Calculated properties

Calculations on the (001) surface of Sc4ZrN5 (space group I4/m) with r²SCAN yield a work function of 2.4 eV.
Calculations on a hexagonal TiS(20-21) slab (space group P63/mmc) with PBEsol yield a work function of 3.4 eV.
Calculations on the (221) surface of L12 FeNi3 (space group Pm-3m) with r²SCAN yield a work function of 4.6 eV.
With r²SCAN, we obtain for an orthorhombic Pt2Ge3(310) slab (space group Pnma) a work function of 4.7 eV.
With r²SCAN, we obtain for the (0001) surface of D019 ZrNi3 (space group P63/mmc) (no spin) a work function of 4.6 eV.
With r2SCAN+rVV10, we obtain for a CrB-type NiB(111) slab (no spin) a work function of 5.3 eV.
Calculations on a 1T-VSe2(0001) slab with r2SCAN+rVV10 yield a work function of 5.4 eV. When VSe2 (P-3m1) is measured, the work function is 5 eV (film, 1 layer, 300 K, synchrotron photoemission).
Calculations on an orthorhombic TiTa4W3(112) slab (space group Pmmm) with r²SCAN yield a work function of 4.8 eV.
Calculations on an orthorhombic ScNiCu(013) slab (space group Imma) (no spin) with r²SCAN yield a work function of 3.8 eV.
With PBEsol, we obtain for a hexagonal Ti2HgN(10-10) slab (space group P63/mmc) a work function of 4.0 eV.
Calculations on a monoclinic Sr2Pd2In(101) slab (space group C2/c) with r²SCAN yield a work function of 3.1 eV.
Calculations on an orthorhombic IrZnIn(210) slab (space group Pnma) with r²SCAN yield a work function of 4.4 eV.
Calculations on a D019 Zr3Al(20-21) slab with r²SCAN yield a work function of 3.9 eV.
Calculations on a monoclinic Hf2CuGe2(001) slab (space group C2/m) with r²SCAN yield a work function of 4.8 eV.
Calculations on a tetragonal Nb5Te4(110) slab (space group I4/m) with r²SCAN yield a work function of 3.9 eV.
With r²SCAN, we obtain for a hexagonal CaCuSb(0001) slab (space group P63/mmc) a work function of 1.4 eV.